Computed values

Formula, Symmetry, Theory, Result, experimental value
Pb2CuO2Cl2, I4/mmm, r2SCAN+rVV10 shifted to the HSE06 gap, RI (long-wavelength limit) 2.37; high-frequency relative permittivity 5.60; n(589 nm) 2.52; static electronic birefringence 0.260; birefringence at 589 nm 0.391; photon energy at which the direct absorption coefficient reaches 1 μm⁻¹ 2.86 eV, -
tetragonal chromium monoboride, -, r²SCAN, V/N 8 Å³/atom, CrB (Cmcm): volume = 8.50 Å³/atom (diffraction)
Sr2LaIn3, Cmmm, r²SCAN, 5d-projected electron count per La site in the occupied bands 2.2; normalized first moment of the occupied La 5d projected density of states about E_F -1.90 eV; 4f-projected electron count per La site in the occupied bands 0.1; normalized first moment of the occupied La 4f projected density of states about E_F -0.96 eV; 5s-projected electron count per In site in the occupied bands 1.5; normalized first moment of the occupied In 5s projected density of states about E_F -5.28 eV, -
Fe2MnAl, F-43m, r²SCAN, 3d-projected electron count per Fe site in the occupied bands 6.8; normalized first moment of the occupied Fe 3d projected density of states about E_F -2.30 eV; 3d-projected electron count per Mn site in the occupied bands 5.8; normalized first moment of the occupied Mn 3d projected density of states about E_F -2.51 eV; 3p-projected electron count per Al site in the occupied bands 2.8; normalized first moment of the occupied Al 3p projected density of states about E_F -3.48 eV, -